Calculated properties

anti-NiAs-type niobium mononitride(10-10), film thickness 12.9 Å by DFT (PBE) → surface energy 2.24 J/m²
rhombohedral ordered GaTe0.5Se0.5 in R3m, no. 160, two-dimensional (2D) nanosheet, thickness of 3 layers by HSE06@PBE (remark: doubtful) → electron affinity 4.55 eV
rock-salt lithium chloride in Fm-3m, no. 225 by DFT (PBEsol) → mean electronic relative permittivity 3.073, long-wavelength refractive index (mean over directions) 1.753, birefringence (extraordinary less ordinary index) 0.000; vs experiment: electronic permittivity = 2.79, refractive index = 1.662 (at 589.3 nm, immersion method)
orthorhombic Nb3CN2(010) in Immm, no. 71, film thickness 8.8 Å by DFT (PBEsol) (remark: doubtful: it includes the strain energy of another functional's geometry) → surface energy 1.65 J/m²
rutile TiO2 in P42/mnm, (100) surface, 7.0 Å film by DFT (PBE) → surface energy 0.72 J/m²; vs experiment: TiO2 (rutile, P42/mnm): mean surface energy = 2.2 J/m² (anhydrous surface)
LiMnNbO4 in P4322, neutral Mn vacancy, 28-atom cell by PBE+U → net spin moment of the cell 13 μB, largest spin moment on one atom 4.613 μB
monoclinic RuRh(001) in C2/m, no. 12, film thickness 12.3 Å by r2SCAN meta-GGA → work function 5.00 eV
TlGaAlP3 in Imm2, (010) surface, 6.0 Å film by HSE06@PBE → calculated smallest direct gap 1.565 eV
monoclinic Pb2SnO3 in P2_1/m, no. 11 by HSE06@PBE → calculated smallest direct gap 2.571 eV
orthorhombic Mo2TaNbO8 in Cmm2, no. 35 by DFT (PBEsol) → density of states within about 0.4 eV of the Fermi level 0.408 states/eV per atom
Sn2GeSi in R3m by DFT (PBEsol) → lowest optical phonon at the zone centre (negative if imaginary) 43.04 cm⁻¹
tetragonal Zr2Ga in I4/mcm, no. 140 by TPSS (remark: doubtful: it includes the strain energy of another functional's geometry) → formation energy -0.52 eV per atom; vs experiment: formation enthalpy = -160.2 kJ/mol (powder, high-temperature direct synthesis calorimetry)